DFT results

r²SCAN+SOC gives the (1 0 1) facet of TaWSi₄ (space group No. 123) (12.0 Å thin film) an electron work function of 5.04 eV.
DFT (r2SCAN) predicts that Ga5AlN6 (space group Pm) has a lattice parameter a of 5.481 Å, a lattice parameter b of 3.166 Å and a cell length c of 7.754 Å.
HISS predicts that the (1 0 0) facet of ordered In₀.₄Ga₀.₆P₀.₈As₀.₂ (space group No. 44) (6.0 Å thin film) has an ionization potential of 5.74 eV.
DFT-PBEsol gives the (1 1 0) facet of MgTaRu₂ (space group No. 225) (8.8 Å thin film) an electron work function of 4.50 eV.
mBEEF gives the (100) surface of GdCo2B2 (space group I4/mmm) (8.8 Å film) (remark: doubtful) an electronic density of states near the Fermi level (within about 0.2 eV) of 0.420 states/eV per atom, a near-EF spin polarization of -1.92 % and a largest on-site spin moment of 6.983 μB.
DFT-PBEsol predicts that a Cr-for-Cu substitution in Cu₂NiZnTe₄ (space group No. 121) (1 out of 8) (remark: doubtful) has a net magnetic moment of the simulation cell (spin only) of 2.748 μB.
DFT-PBEsol predicts that a neutral Al-on-Ni antisite defect (site 2 of 5) in ordered Ni₇Ga₀.₅Al₀.₅ (space group No. 123) (32-atom supercell) has an electronic density of states near the Fermi level (within about 0.4 eV) of 1.246 states/eV per atom, a near-EF spin polarization of -34.17 % and a largest on-site spin moment of 0.474 μB.
DFT (r2SCAN) predicts that the (1 1 0) facet of Sc₈PdCu₂ (space group No. 12) (4.5 Å thin film) has a surface formation energy of 1.38 J/m^2.
DFT-PBEsol predicts that a neutral Au-on-Pd antisite defect in Ba₃Pd₄Au₄ (space group No. 121) (33-atom supercell) (remark: doubtful: the average over energy may be far from the value at the Fermi level itself, and can even change the other way) has an electronic density of states near the Fermi level (within about 0.4 eV) of 0.234 states/eV per atom.
DFT (r2SCAN) gives the (112̄0) facet of ZrAuGa (space group No. 187) (4.3 Å thin film) a computed energy gap of 0.00 eV.
r²SCANh predicts that an O-for-S substitution in metacinnabar (HgS) (dopant: O, 3.7%) has a computed width of the largest electronic gap close to EF of 0.281 eV and a computed energy gap between occupied and unoccupied states of 0.281 eV. In experiments on HgS (F-43m), the optical gap is 0.54 eV (film, absorption edge from transmission and reflection).
DFT (r2SCAN) predicts that Si₄C₃Ge (space group No. 6) has a formation enthalpy of 0.06 eV atom⁻¹.